Cd4MgHg3S4Se4 in P3m1 by PET-OMat-S (machine-learned potential) => formation energy from the elements -0.54 eV per atom
CoFe in P21/m, (010) surface, 11.8 Å film by WC => near-Fermi-level density of states (DOS, window half-width ≈ 0.2 eV) 0.962 states/eV per atom, spin polarization ratio near the Fermi energy -65.46 %, maximum local spin moment 2.738 μ_B
hexagonal titanium aluminide(11-20) slab in P-6m2, t_film = 4.3 Å by GGA-PBEsol => near-Fermi-level density of states (DOS, window half-width ≈ 0.2 eV) 1.177 states/eV per atom
HfSnO4 in Cmmm by DFT-LDA => atomic volume 12.0 Å^3/atom
monoclinic NbAsP in C2/m, neutral antisite phosphorus on the arsenic sublattice, supercell of 36 atoms by GGA-PBEsol => near-Fermi-level density of states (DOS, window half-width ≈ 0.4 eV) 0.171 states/eV per atom
rhombohedral InAlSb2(11-20) slab in R3m, t_film = 9.0 Å by MACE-MPA-0 (machine-learned potential) => surface energy σ 0.43 J/m^2
LiMg2Sn in Cm, (010) surface, 9.7 Å film by PET-OMat-S (machine-learned potential) => surface energy σ 0.48 J/m^2
orthorhombic Sr2PdO3 in Immm, neutral oxygen monovacancy (next to 1 Pd), (001) biaxial strain ε = +3.6%, 30-atom cell, relative to the pure elements by SevenNet-l3i5 (machine-learned potential) => formation energy E_f 3.16 eV
orthorhombic GaAl4As5(100) slab in Imm2, t_film = 4.1 Å by GGA-PBEsol => E_vac − E_CBM 3.73 eV
monoclinic Sn2GeSi(010) slab in Cm, t_film = 8.2 Å by r²SCAN+rVV10 (remark: doubtful: it includes the strain energy of another functional's geometry) => surface energy σ 0.76 J/m^2
trigonal MgZnO2 in P3m1, manganese at the zinc position (site 3 of 3), doped with 16.7% manganese by DFT-LDA => net magnetic moment of the simulation cell (spin only) 4.94 μ_B, maximum local spin moment 4.442 μ_B
monoclinic GeSi2N4(010) slab in P21/m, t_film = 4.4 Å by GGA-PBEsol => calculated electronic band gap 0.67 eV
trigonal MnZnS2(11-20) slab in P3m1, t_film = 7.7 Å by DFT-LDA (remark: not the ground state) => maximum local spin moment 4.752 μ_B
zincblende gallium phosphide(110) slab in F-43m, t_film = 3.8 Å by r²SCAN => E_vac − E_VBM 5.85 eV [observed: ionisation energy = 5.98 eV (single crystal, (110) face, 1x1 surface)]
CaH2O2 in P-3m1, sheet, 1 layer by HSE06@PBE => E_vac − E_VBM 6.33 eV
monoclinic PbZnS2(010) slab in Cm, t_film = 3.7 Å by GGA-PBEsol => surface energy σ 0.11 J/m^2
diyttrium carbide electride(11-20) slab, t_film = 10.7 Å by r²SCAN => electron work function 2.77 eV [observed: Y2C (R-3m): work function = 2.9 eV (polycrystal, photoelectron spectroscopy)]
trigonal TaNbC2 in P3m1, neutral hydrogen interstitial defect, 36-site supercell, all Δμ = 0 relative to the elemental phases by PET-OMat-S (machine-learned potential) => formation energy E_f 1.12 eV
corundum-type gallium oxide, neutral lithium interstitial defect, 40-atom host supercell, O-rich regime by DFT-LDA (remark: doubtful: it includes the strain energy of another functional's geometry) => formation energy E_f 0.62 eV
orthorhombic ZrTi3O8 in Cmmm by DFT-LDA => atomic volume 10.6 Å^3/atom
AlSb, (110) film, about 13 Å thick, with N for the outermost Sb by HSE (remark: doubtful: the step to a band edge, which was taken from another method's bands, may not hold here) => electron work function 5.02 eV
orthorhombic LaTh3Zn2 in Fmm2, neutral lanthanum monovacancy, 24-site supercell, all Δμ = 0 relative to the elemental phases by r²SCAN => formation energy E_f 2.48 eV
orthorhombic AgAuPdSn(100) slab in Pmn21, t_film = 4.7 Å by GGA-PBEsol => surface energy σ 0.91 J/m^2
orthorhombic TiNbSi4 in Amm2 by revPBE => near-Fermi-level density of states (DOS, window half-width ≈ 0.4 eV) 0.394 states/eV per atom